DFT results

Q: What does r²SCAN give for LaMnBiO (P4/nmm, no. 129) (P = 4 GPa)?
A: The cell length a is 4.226 Å, the c-axis lattice parameter is 9.517 Å, the density is 8.183 g/cm3, the average nearest-neighbor distance is 2.580 Å and the ⟨d⟩ from the Bi site to its 4 NNs is 2.763 Å.

Q: What does PBE give for TiTaSiGe (Pmmm, no. 47)?
A: The cell length a is 3.611 Å, the unit-cell parameter b is 4.665 Å, the c-axis lattice parameter is 7.574 Å, the density is 8.578 g/cm3, the average nearest-neighbor distance is 2.602 Å and the minimum distance from Ti to its nearest neighbors is 2.585 Å.

Q: What does PBEsol give for 4H-SiC (under uniaxial strain of +2.4% in the [11̄00] direction)?
A: The cell length a is 3.130 Å, the c-axis lattice parameter is 10.05 Å, the density is 3.167 g/cm3, the average nearest-neighbor distance is 1.892 Å, the minimum distance from Si to its nearest neighbors is 1.891 Å and the longest Si bond length in the first coordination shell is 1.912 Å.
In experiments on unstrained SiC (4H, P63mc), a = 3.08 Å (may contain about 1 at% Al, X-ray diffraction) and the density is 3.2 g/cm³.

Q: What does PBEsol give for Zn₂SSe (P3m1, no. 156)?
A: The cell length a is 3.881 Å, the c-axis lattice parameter is 25.51 Å, the density is 4.825 g/cm3, the average nearest-neighbor distance is 2.356 Å and the shortest Zn nearest-neighbor distance is 2.320 Å.

Q: What does PBEsol give for In₄AlP₂Sb₃ (R3m, no. 160) (ε_biax = +2.25% in the (0001) plane)?
A: The cell length a is 4.466 Å, the c-axis lattice parameter is 53.19 Å, the density is 4.953 g/cm3, the average nearest-neighbor distance is 2.665 Å, the minimum distance from In to its nearest neighbors is 2.539 Å and the longest In bond length in the first coordination shell is 2.806 Å.

Task: estimate the PBEsol result for TaGe₂ (P6₂22, no. 180) (under uniaxial strain of +3% in the [0001] direction).
Answer: cell length a 4.917 Å, c-axis lattice parameter 6.941 Å, density 11.18 g/cm3, average nearest-neighbor distance 2.709 Å, minimum distance from Ta to its nearest neighbors 2.719 Å and longest Ta bond length in the first coordination shell 2.857 Å
Measurements on unstrained TaGe2 (CrSi2 type, P6222) find a = 4.958, c = 6.751 Å and a density of 11.392 g/cm³ (X-ray density).

Task: estimate the PBEsol result for TiTaO₄ (Cmmm, no. 65) (ε_biax = +1% in the (100) plane).
Answer: cell length a 6.595 Å, unit-cell parameter b 6.815 Å, c-axis lattice parameter 3.013 Å, density 7.180 g/cm3, average nearest-neighbor distance 2.005 Å and minimum distance from Ti to its nearest neighbors 1.991 Å

Task: estimate the r²SCAN result for V3B4 (Immm) (+1% biaxial strain in the (010) plane).
Answer: cell length a 3.000 Å, unit-cell parameter b 3.012 Å, c-axis lattice parameter 13.29 Å, density 5.421 g/cm3, average nearest-neighbor distance 1.965 Å and minimum distance from B to its nearest neighbors 1.741 Å
Measurements on V3B4 (Immm) find a = 2.982, b = 3.06, c = 13.225 Å (295 K, diffraction, on the paper's own axes). Measurements on unstrained V3B4 (orthorhombic, Immm) find a density of 5.43 g/cm³ (theoretical (X-ray) density).

Task: estimate the PBEsol result for Fe3TlTe3 (P63/m) (+2% uniaxial strain along [0001]).
Answer: cell length a 9.133 Å, c-axis lattice parameter 4.229 Å, density 8.205 g/cm3, average nearest-neighbor distance 2.660 Å, minimum distance from Tl to its nearest neighbors 3.392 Å and longest Tl bond length in the first coordination shell 3.465 Å
When unstrained Fe3TlTe3 (P63/m) is measured, a = 9.35, c = 4.223 Å (diffraction).

Q: What does PBE give for Y₃CoGa₁₀ (Pmmm, no. 47)?
A: The cell length a is 4.116 Å, the unit-cell parameter b is 4.220 Å and the c-axis lattice parameter is 15.46 Å.

Task: estimate the PBEsol result for a 2D form of WMoSe₄ (uniaxial Δa/a_0 = +0.8%, with a the shortest lattice vector).
Answer: cell length a 3.297 Å, unit-cell parameter b 5.658 Å, average nearest-neighbor distance 2.519 Å, vertical distance between the top and bottom atoms 3.332 Å, minimum distance from W to its nearest neighbors 2.517 Å and longest W bond length in the first coordination shell 2.527 Å

Task: estimate the PBEsol result for spinel ZnIn₂O₄ (Fd3̄m, no. 227).
Answer: cell length a 8.922 Å, density 6.715 g/cm3 and average nearest-neighbor distance 2.065 Å

Task: estimate the PBE result for Ba2TiTaO6 (P4/mmm) (-1.5% biaxial strain in the (001) plane).
Answer: cell length a 4.014 Å, c-axis lattice parameter 8.258 Å, density 7.481 g/cm3, average nearest-neighbor distance 2.170 Å, minimum distance from Ba to its nearest neighbors 2.797 Å and longest Ba bond length in the first coordination shell 2.964 Å

Q: What does PBEsol give for Li2SnWO6 (P4/m) (at 5 GPa)?
A: The cell length a is 5.310 Å, the c-axis lattice parameter is 3.862 Å, the density is 6.288 g/cm3, the average nearest-neighbor distance is 1.985 Å, the minimum distance from W to its nearest neighbors is 1.884 Å and the longest W bond length in the first coordination shell is 1.931 Å.

Q: What does PBE give for Ta3NbO10 (Pm) (+1% uniaxial strain along [001])?
A: The cell length a is 6.838 Å, the unit-cell parameter b is 3.883 Å, the c-axis lattice parameter is 7.813 Å, the density is 6.655 g/cm3, the average nearest-neighbor distance is 1.943 Å and the minimum distance from O to its nearest neighbors is 1.870 Å.

Q: What does r²SCAN+D3(BJ) give for trigonal Te (P3₂21, no. 154) (ε_biax = +1.6% in the (0001) plane)?
A: The cell length a is 4.536 Å, the c-axis lattice parameter is 5.881 Å, the density is 6.064 g/cm3, the average nearest-neighbor distance is 2.842 Å, the minimum distance from Te to its nearest neighbors is 2.842 Å and the longest Te bond length in the first coordination shell is 2.842 Å.
When unstrained Te (A8, P3121) is measured, a = 4.46, c = 5.93 Å. When unstrained Te (metallic, P3121) is measured, the density is 6.25 g/cm³ (293 K).

Q: What does PBE+U give for CaNiC2O6 (R-3)?
A: The cell length a is 4.835 Å and the c-axis lattice parameter is 16.10 Å.

Q: What does PBEsol give for TiO₂-II (under uniaxial strain of -1.5% in the [001] direction)?
A: The cell length a is 4.566 Å, the unit-cell parameter b is 5.516 Å, the c-axis lattice parameter is 4.806 Å, the density is 4.383 g/cm3, the average nearest-neighbor distance is 1.863 Å and the minimum distance from Ti to its nearest neighbors is 1.863 Å.
When TiO2 (Pbcn) is measured, a = 4.531, b = 5.501, c = 4.906 Å (powder, on the paper's own axes). When unstrained TiO2 (α-PbO2 type, orthorhombic, Pbcn) is measured, the density is 4350 kg/m³ (theoretical (X-ray) density).

Task: estimate the PBE result for Pt₈Ge₃Si₅ (Pm, no. 6) (ε_biax = -0.5% in the (001) plane).
Answer: cell length a 5.685 Å, unit-cell parameter b 3.644 Å, c-axis lattice parameter 12.23 Å, density 12.58 g/cm3, average nearest-neighbor distance 2.449 Å and minimum distance from Si to its nearest neighbors 2.408 Å

Q: What does PBE give for ZnSnO₃ (R32, no. 155) (ε_biax = -3.6% in the (0001) plane)?
A: The cell length a is 5.154 Å, the c-axis lattice parameter is 14.88 Å, the density is 6.758 g/cm3, the average nearest-neighbor distance is 2.025 Å, the minimum distance from Zn to its nearest neighbors is 2.010 Å and the longest Zn bond length in the first coordination shell is 2.010 Å.

Q: What does PBEsol give for Mo₂CoNiSi₂ (R3̄m, no. 166)?
A: The cell length a is 3.974 Å, the c-axis lattice parameter is 18.70 Å, the density is 7.120 g/cm3 and the average nearest-neighbor distance is 2.373 Å.

Task: estimate the PBE result for rock-salt AgCl (NaCl-type starting structure).
Answer: cell length a 5.606 Å, density 5.404 g/cm3, average nearest-neighbor distance 2.803 Å and shortest Ag nearest-neighbor distance 2.803 Å
When it is measured, a = 5.549 Å (chlorargyrite, rock salt, 299 K, X-ray diffraction) and the density is 5.56 g/cm³ (face centered cubic).

Task: estimate the PBEsol result for Ga₃AlSb₄ (R3m, no. 160).
Answer: cell length a 4.330 Å, c-axis lattice parameter 42.42 Å, density 5.231 g/cm3 and average nearest-neighbor distance 2.648 Å

Q: What does PBEsol give for HfZrTi₂Ge₄Si₄ (C2, no. 5) (under uniaxial strain of +2.4% in the [100] direction)?
A: The cell length a is 9.052 Å, the unit-cell parameter b is 8.541 Å, the c-axis lattice parameter is 4.973 Å, the density is 6.636 g/cm3, the average nearest-neighbor distance is 2.665 Å and the minimum distance from Hf to its nearest neighbors is 2.683 Å.

Q: What does PBE give for HgZnSeTe (R3m, no. 160) (ε_biax = -1.2% in the (0001) plane)?
A: The cell length a is 4.348 Å, the c-axis lattice parameter is 21.62 Å, the density is 6.652 g/cm3, the average nearest-neighbor distance is 2.576 Å, the minimum distance from Se to its nearest neighbors is 2.467 Å and the longest Se bond length in the first coordination shell is 2.703 Å.

Q: What does PBE give for Cs₂Au₂Br₅Cl (Fmm2, no. 42)?
A: The cell length a is 11.12 Å, the unit-cell parameter b is 11.76 Å, the c-axis lattice parameter is 11.18 Å, the density is 4.970 g/cm3, the average nearest-neighbor distance is 2.750 Å and the minimum distance from Cs to its nearest neighbors is 3.970 Å.

Q: What does PBE give for GeSiO4 (P21) (-1.2% biaxial strain in the (100) plane)?
A: The cell length a is 5.073 Å, the unit-cell parameter b is 5.038 Å, the c-axis lattice parameter is 7.050 Å, the density is 3.036 g/cm3 and the lattice strain perpendicular to the (100) planes is 0.168 %.

Task: estimate the PBE result for Ge₂Bi₂Te₅ (Cm, no. 8).
Answer: cell length a 13.86 Å, unit-cell parameter b 6.211 Å, c-axis lattice parameter 9.784 Å, density 6.552 g/cm3, average nearest-neighbor distance 2.878 Å and interaxial angle β in the conventional cell 133.7 °
Measurements on Ge2Bi2Te5 (trigonal, P-3m1) find a density of 7.244 g/cm³ (calculated from lattice parameters).

Q: What does PBE give for HfNbGe₄ (F222, no. 22) (ε_biax = +1.5% in the (001) plane)?
A: The cell length a is 5.239 Å, the unit-cell parameter b is 8.965 Å, the c-axis lattice parameter is 8.972 Å, the density is 8.857 g/cm3, the average nearest-neighbor distance is 2.693 Å and the minimum distance from Ge to its nearest neighbors is 2.682 Å.

Q: What does PBE give for Li₂TaNbO₆ (C2, no. 5) (ε_biax = -1.5% in the (001) plane)?
A: The cell length a is 5.022 Å, the unit-cell parameter b is 9.577 Å, the c-axis lattice parameter is 5.133 Å, the density is 5.275 g/cm3, the average nearest-neighbor distance is 1.988 Å and the minimum distance from Ta to its nearest neighbors is 1.966 Å.

Q: What does PBEsol give for ErHfC₄ (Pmmm, no. 47) (ε_biax = +1.5% in the (010) plane)?
A: The cell length a is 2.746 Å, the unit-cell parameter b is 3.598 Å, the c-axis lattice parameter is 6.227 Å, the density is 10.63 g/cm3, the average nearest-neighbor distance is 1.901 Å and the minimum distance from Hf to its nearest neighbors is 2.379 Å.

Q: What does r²SCAN give for PbSnTe₂ (Pmma, no. 51) (ε_biax = -0.5% in the (001) plane)?
A: The cell length a is 7.851 Å, the unit-cell parameter b is 4.459 Å, the c-axis lattice parameter is 7.790 Å, the density is 7.076 g/cm3, the average nearest-neighbor distance is 3.223 Å and the minimum distance from Sn to its nearest neighbors is 3.200 Å.